Computed values

1. CdZn3Se4 (space group R3m): GW (G₀W₀@r²SCAN) calculated band gap E_g 2.00 eV; vs experiment: CdZn3Se4 (alloy, F-43m): band gap = 2.46 eV (film, 15 K, photoluminescence)
2. Ba2SSe (space group R-3m): HSE06 calculated band gap E_g 2.96 eV
3. Pt2Cu3Al3 (space group P-62m): PBEsol calculated band gap E_g 0.00 eV
4. Pb5CdS5Se (space group P3m1), under uniaxial strain of +2% in the [0001] direction, other dimensions fixed: HISS+SOC calculated band gap E_g 0.80 eV